First-principles data

crystal	space group	case	functional	result	experiment
L12 Ni₃Fe	-	-	r²SCAN	mean density of states in a window of roughly ±0.2 eV centred on EF 0.583 states/eV per atom; average electron speed at the Fermi level 3.936 10⁵ m/s; spin polarization around the Fermi energy -57.46 %; maximum local spin moment 3.187 μB	ordered moment 2.97 μB (for Fe, neutron diffraction)
Cd4Sn2STe5	P3m1	-	r²SCAN	formation energy per atom -0.4 eV per atom	-
rubidium indium bismuth hydride (RbInBiH)	No. 160	-	PET-OMAD-S (machine-learned potential)	elastic constant C44 9.42 GPa; νH 0.268; longitudinal acoustic velocity (polycrystalline average) 2.502 km/s; transverse sound velocity vt of the polycrystalline aggregate 1.408 km/s; Debye temperature from elastic constants 148.1 K	-
manganese cobalt germanide (MnCo₂Ge)	No. 225	biaxially strained by -0.8% in the (001) plane	r²SCAN	589 nm reflectivity 41.23 %; RI at 589 nm 4.074; 589 nm extinction coefficient 1.409; RI at 193 nm 1.844; 193 nm extinction coefficient 1.795	-